Computed values

Within PET-OMat-S (machine-learned potential), tetragonal TiRhCoAl in P4mm is found to have a mean atomic volume of 13.5 Å3/atom.
cubic Ba2ZrSnO6 in Fm-3m was studied in LDA, where its mean atomic volume equals 14.1 Å3/atom.
monoclinic Ga2InAl2N5 in Cm was studied in GGA-PBEsol, where its mean atomic volume equals 9.6 Å3/atom.
Within GGA-PBE, rhombohedral WMoC in R3m is found to have a mean atomic volume of 12.5 Å3/atom.
Within GGA-PBEsol, CuAu-type NaBi is found to have a mean atomic volume of 27.8 Å3/atom.
Within GGA-PBEsol, monoclinic W3Mo in P2_1/m is found to have a mean atomic volume of 15.6 Å3/atom.
Within SevenNet-0 (machine-learned potential), monoclinic Sc2GeSiO7 in Cm is found to have a mean atomic volume of 12.3 Å3/atom.
δ-WN in P-6m2 was studied in LDA, where its mean atomic volume equals 9.8 Å3/atom. In the lab, it shows a volume of 10.23 Å³/atom (diffraction).
Within GGA-PBEsol, monoclinic Ge3Sb2SeS2Te3 in Cm is found to have a mean atomic volume of 26.3 Å3/atom.
Within MACE-MPA-0 (machine-learned potential), hexagonal lithium antimonide in P6_3/mmc is found to have a mean atomic volume of 19.6 Å3/atom. As measured, Li3Sb (P63/mmc) has a volume of 19.88 Å³/atom (diffraction).
BaSr2Si6N2O12 in P-3 was studied in MACE-MPA-0+D3(BJ) (machine-learned potential), where its mean atomic volume equals 13.2 Å3/atom.
Within GGA-PBEsol, trigonal Ta6C2N in P312 is found to have a mean atomic volume of 13.4 Å3/atom.
orthorhombic IrPtO4 in Pmmm was studied in MACE-MPA-0 (machine-learned potential), where its mean atomic volume equals 11.2 Å3/atom.
Within bond-order (force field), hexagonal zinc telluride in P6_3mc is found to have a mean atomic volume of 27.4 Å3/atom. Experiment gives it a volume of 27.59 Å³/atom (diffraction).
rhombohedral GeCrTe3 in R-3 was studied in PBE+D3(BJ), where its mean atomic volume equals 26.5 Å3/atom. Measurements on it find a volume of 27.36 Å³/atom (270 K, diffraction).
orthorhombic NiPdGe2 in Pmn2_1 was studied in r²SCAN, where its mean atomic volume equals 14.8 Å3/atom.